First-principles data

We ran DFT-r2SCAN on YTa6Ru3 [P4/mmm] and found that its magnetic moment is 0.0 Bohr magnetons per atom.

We ran our DFT code (PBEsol) on AlN: AlN with 1 C and 2 O added, and 2 N removed, structure 3be511 and found that its E − E_start is -0.06 eV.

When NaLuO2 [Fd-3m] is calculated with DFT-HSE06, the calculated direct band gap is 5.64 eV.

When Sr2MgGe2O7 [P-421m] is calculated with DFT-r2SCAN, the calculated bandgap is 4.4 eV.

When TlPb2Cl4F3 [C2/m] is calculated with r2SCAN+rVV10, the density ρ is 5.48 g/cm^3, the energy relative to competing phases is 101 meV per atom and the energy of cohesion is 3.33 eV per atom.

When SnGeO3 [R-3] is calculated with HSE06+D3, the magnetic moment is 0.0 Bohr magnetons per atom.

We ran DFT-PBE on PtBe(111) surface [Cmcm] and found that its work function φ is 5.2 eV.

When SmNi4Sn [Cmmm] is calculated with DFT-r2SCAN, the heat of formation is -0.3 eV per atom.

When MgTiO2(10-10) surface [P63/mmc] is calculated with DFT-r2SCAN, the work function φ is 3.0 eV.

We ran our DFT code (r2SCAN) on MoTe2, doped with 10^16.5 cm⁻³ Ti, grown at 675 °C with anion share 1 and found that its log10 of the hole concentration in cm⁻³ is 16.50, its solid solubility as log10(atoms/cm³) is 18.88 and its supersaturation in energy terms is -0.490 eV.

We ran our DFT code (PBEsol) on Si: silicon with 1 C, 1 N and 2 H added, and 1 Si removed, in charge state −1, structure fd80bd and found that its E − E_start is 0.05 eV.

We ran DFT-r2SCAN on KRh2B2H [P4/mmm] and found that its magnetic moment is 0.0 Bohr magnetons per atom.

We ran DFT-r2SCAN on Co2TlP2 [I4/mmm] and found that its density ρ is 7.26 g/cm^3, its energy relative to competing phases is 117 meV per atom, its energy of cohesion is 3.95 eV per atom and its N(EF) is 0.46 per eV per atom.

We ran the study of a defect (r2SCAN+rVV10, against HSE06's band edges) on In(Sn) in ThSn2O4 [I4/mmm] and found that its defect formation energy at mid-gap under the most favorable growth conditions is 0.60 eV, its photon energy at the emission maximum is 1.26 eV and its defect capture barrier Eb (classical) is 0.93 eV.

When −1.6% strained Pt/Pd/Ir(111) at 110 °C is calculated with VASP (RPBE), the d-band center is -2.18 eV, the lowest energy of exchange with the subsurface layer is 0.06 eV, the frequency of the M–CO stretching mode for atop-bound CO is 473 cm⁻¹, the desorption temperature is 309 K and the θ_CO is 0.25 ML.

When Cu6ZnSn [P-6m2] is calculated with DFT-PBEsol, the magnetic moment is 0.0 Bohr magnetons per atom.

We ran r2SCAN+rVV10 on the (111) surface of La2RhIr [Fm-3m] and found that its γ_surf is 1.0 J/m^2.

When BaRh2 [Fd-3m] is calculated with DFT-PBE, the density ρ is 9.21 g/cm^3, the energy of cohesion is 4.55 eV per atom and the N(EF) is 1.66 per eV per atom.

When K2ZrBr2Cl4 [C2/m] is calculated with r2SCAN+rVV10, the energy of the self-trapped hole level above the valence band maximum is 2.62 eV, the energy gain upon hole self-trapping is 0.98 eV and the activation energy for hole hopping is 0.24 eV.

When BaMg2Bi2 [P-3m1] is calculated with r2SCAN+rVV10, the cell volume per atom is 34 A^3/atom. When it is measured, the volume is 33.63 Å³/atom (diffraction).

We ran DFT-r2SCAN on claudetite II (As2O3) [P21/c] and found that its cell volume per atom is 16 A^3/atom. Experimentally, it has a volume of 16.56 Å³/atom (diffraction).

When BiMn2O6 [P-31m] is calculated with r2SCAN+U, the magnitude of the spin polarisation of the Fermi-level density of states is 9 % and the energy advantage of parallel spin alignment over the best alternative arrangement is 29 meV per magnetic atom.

When YCuCl4 [I41/a] is calculated with DFT-HSE06, the calculated bandgap is 3.9 eV.

When RbNaS [P4/nmm] is calculated with DFT-HSE06, the calculated direct band gap is 3.54 eV.